Computed values

Task: estimate the r2SCAN meta-GGA result for Rb2KAu3Sb2 (R-3m).
Answer: calculated direct band gap 1.467 eV

Task: estimate the GW (G0W0@r2SCAN) result for triclinic C16H11BrO (P1).
Answer: calculated direct band gap 4.145 eV

Task: estimate the HSE06 hybrid DFT result for tetragonal GaLaOSe2 (P4/nmm).
Answer: calculated direct band gap 1.847 eV

Task: estimate the DD-r2SCANH result for HfGeSi2O8 (Pm).
Answer: calculated direct band gap 4.772 eV

Q: What does HSE06 hybrid DFT give for 4H-germanium (+1% [0001] uniaxial strain)?
A: The calculated direct band gap is 0.507 eV.

Task: estimate the r2SCAN meta-GGA result for trigonal boron sulfide (B2S3) (P3121).
Answer: calculated direct band gap 2.556 eV

Task: estimate the evGW0@PBEsol result for trigonal ScGe2SbTe5 (P3m1) ((0001) in-plane biaxial strain of +2%, no out-of-plane cell relaxation).
Answer: calculated direct band gap 0.779 eV

Task: estimate the HSE06+D3(BJ) result for triclinic C14H12O8S4 (P-1) (+0.5% [001] uniaxial strain).
Answer: calculated direct band gap 1.601 eV and directionally averaged hole effective mass (harmonic mean) 2.166 mₑ

Q: What does RS-DDH give for triclinic C6H14N4O4S2 (P-1)?
A: The calculated direct band gap is 5.375 eV.

Q: What does GW (G0W0@PBEsol) give for tetragonal MgCaRb2Sb2 (P-4m2) (-0.5% [001] uniaxial strain)?
A: The calculated direct band gap is 1.881 eV.

Q: What does SCC-DFTB+LJ (tight binding) give for triclinic C22H18O2 (P-1) (P = 4 GPa)?
A: The calculated direct band gap is 2.414 eV.

Task: estimate the HSE06 hybrid DFT result for minium (red lead) (uniaxial strain ∥ [110]: -3.6%, transverse dimensions constant).
Answer: calculated direct band gap 2.106 eV

Q: What does DD-RSH-CAM give for C2H2N4O12 (P21/c) (-2.4% biaxial strain in the (010) plane)?
A: The calculated direct band gap is 9.281 eV.

Task: estimate the r2SCAN+rVV10 result for LuInH4F2 (I4/mmm).
Answer: calculated direct band gap 3.661 eV

Q: What does N12 give for cubic SnBa6O8 (Fm-3m)?
A: The calculated direct band gap is 1.845 eV.

Q: What does DD-RSH-CAM give for CaLiP (P63/mmc)?
A: The calculated direct band gap is 2.435 eV.

Q: What does GW (G0W0@r2SCAN) give for orthorhombic Ba3GeO (Pnma)?
A: The calculated direct band gap is 0.688 eV.
Measurements on Ba3GeO (Pnma) find an optical gap of 0.58 eV (at an unstated temperature, by diffuse reflectance, on a polycrystal).

Task: estimate the HSE06 hybrid DFT result for orthorhombic ordered Sc0.6In0.2Ga0.2N (Imm2) ((001) in-plane biaxial strain of -1.5%).
Answer: calculated direct band gap 2.112 eV, ΔE vs. the undeformed cell 7.971 meV/atom and average in-plane stress (tensile positive) -7.438 GPa

Q: What does LC-ωPBE give for trigonal NiRbO6I (P312)?
A: The calculated direct band gap is 8.539 eV.

Task: estimate the HSEsol result for rhombohedral LuNaSe2 (R-3m) (using the NaGdSe2 cell parameters).
Answer: calculated direct band gap 3.731 eV

Task: estimate the DFT (PBEsol) result for cubic As4GeS8 (F-43m) (P = 4.5 GPa).
Answer: calculated direct band gap 1.395 eV

Q: What does HSE06 hybrid DFT give for monoclinic In4BAs3Sb2 (Cm) ((001) in-plane biaxial strain of +1%)?
A: The calculated direct band gap is 0.203 eV.

Q: What does GW (G0W0@r2SCAN) give for rhombohedral Al4Ga3P6As (R3m) ((0001) in-plane biaxial strain of +1.2%)?
A: The calculated direct band gap is 2.487 eV.

Task: estimate the DSH result for orthorhombic MoMg3N4 (Pmn21) ((010) in-plane biaxial strain of +1.5%).
Answer: calculated direct band gap 5.146 eV